- NaSb (P6₃/mmc), from an initial WZ structure: DFT-PBE density 3.201 g/cm³, mean distance to the nearest neighbour 3.009 Å, lattice constant a 5.368 Å, lattice constant c 6.017 Å, shortest distance from Na to another atom 3.009 Å [observed: NaSb (P21/c): density 4.03 g/cm³ (X-ray)]
- KLiNb₂O₆ (R3m), R3m-type order, 40% pairs of dissimilar atoms: DFT-PBE density 3.182 g/cm³, mean distance to the nearest neighbour 1.934 Å
- In2AlN3 (I-4m2): DFT-PBE density 5.882 g/cm³, mean distance to the nearest neighbour 2.056 Å, lattice constant a 3.402 Å, lattice constant c 14.57 Å, mean distance from the In site to its 4 nearest neighbours 2.168 Å
- In₂SbAs (I4̄2d): DFT-PBEsol density 5.688 g/cm³, mean distance to the nearest neighbour 2.686 Å, lattice constant a 6.299 Å, lattice constant c 12.55 Å, mean distance from the Sb site to its 4 nearest neighbours 2.807 Å
- ZrTi₃Si₈ (Pmm2): DFT-PBEsol density 4.373 g/cm³, mean distance to the nearest neighbour 2.507 Å, lattice constant a 3.558 Å, lattice constant b 3.581 Å, lattice constant c 13.70 Å, mean distance from the Zr site to its 10 nearest neighbours 2.774 Å
- Sn₂SeTe (P4mm): rev-vdW-DF2 density 6.748 g/cm³, mean distance to the nearest neighbour 3.056 Å, lattice constant a 4.254 Å, lattice constant c 6.037 Å, mean distance from the Sn site to its 8 nearest neighbours 3.199 Å
- delta-HAlO₂ (Pmn2₁): DFT-r2SCAN density 3.532 g/cm³, mean distance to the nearest neighbour 1.358 Å, lattice constant a 2.832 Å, lattice constant b 4.225 Å, lattice constant c 4.714 Å, mean distance from the Al site to its 6 nearest neighbours 1.924 Å [observed: density 3.533 g/cm³ (δ), a = 2.83 Å (single crystal, 295 K, single-crystal X-ray diffraction, on the paper's own axes)]
- Fe₄P (Pm3̄m): DFT (LDA) density 6.610 g/cm³, mean distance to the nearest neighbour 2.165 Å, lattice constant a 3.998 Å, mean distance from the P site to its 6 nearest neighbours 1.999 Å [observed: Fe4P (amorphous): density 7.13 g/cm³]
- TaMoS₃Se (P3m1): PBE+D3(BJ) density 6.704 g/cm³, mean distance to the nearest neighbour 2.455 Å, lattice constant a 3.257 Å, lattice constant c 12.19 Å, mean distance from the Mo site to its 6 nearest neighbours 2.424 Å
- GeSnO₂ (P2₁/m): DFT-PBEsol density 5.932 g/cm³, mean distance to the nearest neighbour 2.035 Å, lattice constant a 5.690 Å, lattice constant b 3.947 Å, lattice constant c 5.822 Å, β of the conventional cell 107.0 °
- BaSrZrSnO₆ (F4̄3m), -1.5% strain applied along the [001] axis: DFT-PBEsol density 6.351 g/cm³, mean distance to the nearest neighbour 2.213 Å, shortest distance from Zr to its first shell of neighbours 2.040 Å, longest distance from Zr to its first shell of neighbours 2.075 Å, mean transverse strain 0.338 %
- Cs5NaSe3 (P-62m): DFT-PBEsol density 3.867 g/cm³, mean distance to the nearest neighbour 3.226 Å, lattice constant a 9.516 Å, lattice constant c 5.063 Å, mean distance from the Cs site to its first shell of neighbours 3.652 Å
- HfWSSe3 (P3m1): rev-vdW-DF2 density 7.998 g/cm³, mean distance to the nearest neighbour 2.570 Å, lattice constant a 3.442 Å, lattice constant c 12.78 Å, mean distance from the Hf site to its 6 nearest neighbours 2.591 Å
- Ga₂Al₂AsSb₃ (Pm): DFT-PBEsol density 4.795 g/cm³, mean distance to the nearest neighbour 2.567 Å, lattice constant a 7.004 Å, lattice constant b 4.253 Å, lattice constant c 7.366 Å, β of the conventional cell 90.03 °
- CsCdI₂Br (Pmm2): DFT-PBEsol density 5.126 g/cm³, mean distance to the nearest neighbour 3.061 Å
- SnSbF (P-6m2): PBE+D3(BJ) density 7.083 g/cm³, mean distance to the nearest neighbour 2.817 Å, lattice constant a 4.607 Å, lattice constant c 3.310 Å, mean distance from the Sb site to its 3 nearest neighbours 3.133 Å